formula & symmetry & system & functional & remark & result & measured \\
\hline
C$_{4}$Cl$_{3}$CoO$_{4}$Ge & R3, rhombohedral & at 1.5 GPa & rev-vdW-DF2 & - & calculated smallest direct gap 2.980 eV & - \\
AgPd$_{2}$Mg & P4/mmm, tetragonal & - & DFT-PBEsol & - & E$_{f}$ -0.44 eV atom⁻¹ & - \\
SnGe$_{5}$Se$_{12}$ & C2, monoclinic & - & DFT-HSE06 & - & calculated smallest direct gap 2.593 eV & - \\
Sc3TiO & Pm-3m & - & DFT-HSE06 & not the ground state & E$_{f}$ -1.20 eV atom⁻¹ & - \\
Zn$_{2}$Pt$_{3}$Mg$_{3}$ & Immm, orthorhombic & - & LAK & - & density of electronic states g(E) within roughly 0.2 eV on either side of the Fermi level 0.231 states/eV per atom & - \\
Ni6IrCo & P4/mmm & - & MACE-MPA-0 (machine-learned potential) & - & E$_{f}$ 0.03 eV atom⁻¹ & - \\
Ir$_{2}$Mo$_{3}$ & P4/mmm, tetragonal & - & PET-OMAD-S (machine-learned potential) & without LO-TO splitting & maximum zone-center phonon frequency (no LO-TO splitting) 260 1/cm & - \\
VCoTi$_{2}$Si$_{2}$ & R3m, rhombohedral & - & DFT-r2SCAN & - & mean atomic volume 14.3 Å3/atom & - \\
AlCo$_{7}$ & Fm$\bar{3}$m, cubic & +0.75% equibiaxial strain in (001) & MEAM (force field) & - & mean atomic volume 12.0 Å3/atom & - \\
Hf3IrPdIn3 & P-6 & - & SevenNet-l3i5 (machine-learned potential) & without LO-TO splitting & maximum zone-center phonon frequency (no LO-TO splitting) 150 1/cm & - \\
C$_{34}$H$_{24}$Te$_{2}$ & C2/c, monoclinic & - & SCAN+rVV10 & - & harmonic mean of the directional hole effective masses 1.105 m0 & - \\
Ni$_{5}$PdPtCo & P4/mmm, tetragonal & - & DFT-PBEsol & - & density of electronic states g(E) within roughly 0.2 eV on either side of the Fermi level 1.412 states/eV per atom; electron spin polarization in an energy window around E$_{F}$ -69.46 %; highest spin moment of any atom 1.861 Bohr magnetons; orbital magnetic moment μ$_{L}$ of the most magnetic species 0.086 Bohr magnetons & - \\
Cu$_{2}$Ir$_{4}$TiZr & P4/mmm, tetragonal & at 8 GPa & vdW-DF2 & - & density of electronic states g(E) within roughly 0.4 eV on either side of the Fermi level 0.715 states/eV per atom & - \\
scheelite-type ZrSiO$_{4}$ & - & +1.5% equibiaxial strain in (110) & DFT-HSE06 & - & lattice constant c 10.65 angstrom; volumetric mass density 5.088 g cm⁻³; mean distance to the closest neighbouring atom 1.732 angstrom; minimum first-shell distance around O 1.650 angstrom; longest O–X distance (X = first-shell neighbor) 1.658 angstrom; ε$_{⊥}$ (normal to the (110) plane) -1.033 % & unstrained ZrSiO4 (reidite, scheelite type, I41/a): density = 5.16 g/cm³; unstrained ZrSiO4 (scheelite type, I41/a): a = 4.73, c = 10.48 Å \\
Zr$_{3}$S$_{3}$Se$_{2}$Te & P3m1, trigonal & -0.8% equibiaxial strain in (0001) & HSE06+D3(BJ) & - & density of electronic states g(E) within roughly 0.2 eV on either side of the Fermi level 0.153 states/eV per atom & - \\
Pt$_{3}$RhSr$_{2}$Si$_{4}$ & P$\bar{4}$m2, tetragonal & - & DFT-r2SCAN & - & density of electronic states g(E) within roughly 0.2 eV on either side of the Fermi level 0.459 states/eV per atom & - \\
Ir$_{2}$MoMg & P4/mmm, tetragonal & - & TM & - & calculated band gap 0.00 eV & - \\
TaAsP & P2/c & +1.6% uniaxial strain along [010] & DFT (LDA) & - & calculated band gap 0.00 eV & - \\
wurtzite-stannite Cu2CdGeS4 & Pmn21 & -0.8% uniaxial strain along [001] & DFT-HSE06 & - & unit-cell edge length a 7.756 angstrom; unit-cell edge length b 6.594 angstrom; lattice constant c 6.267 angstrom; volumetric mass density 4.563 g cm⁻³; mean distance to the closest neighbouring atom 2.288 angstrom; minimum first-shell distance around S 2.228 angstrom & Cu2CdGeS4 (Pmn21): a = 7.692, b = 6.555, c = 6.299 Å (diffraction, on the paper's own axes); unstrained Cu2CdGeS4 (orthorhombic, Pmn21): density = 4.6 g/cm³ (calculated from X-ray cell) \\
SnBa$_{3}$O$_{4}$ & Pmm2, orthorhombic & - & DFT-PBEsol & doubtful & harmonic mean of the directional hole effective masses 0.878 m0 & - \\
C$_{3}$H$_{9}$ISn & P2$_{1}$/m, monoclinic & - & HSE06+D3 & doubtful & harmonic mean of the directional hole effective masses 3.436 m0 & - \\
Ca2V3O8 & C2/m & +1.5% biaxial strain in the (001) plane & DFT-HSE06 & - & highest spin moment of any atom 0.851 Bohr magnetons; strain-induced change in total energy 2.963 meV/atom; average in-plane stress (σ$_{xx}$ + σ$_{yy}$)/2 (tensile > 0) 2.582 GPa & - \\
TaLaBa$_{2}$O$_{6}$ & R$\bar{3}$, rhombohedral & - & vdW-DF-C09 & - & E$_{f}$ -3.42 eV atom⁻¹ & - \\
K2Fe2AlGaH12 & C2 & +3% biaxial strain in the (001) plane & DFT-PBEsol & - & electron band mass 1.33 m0 & - \\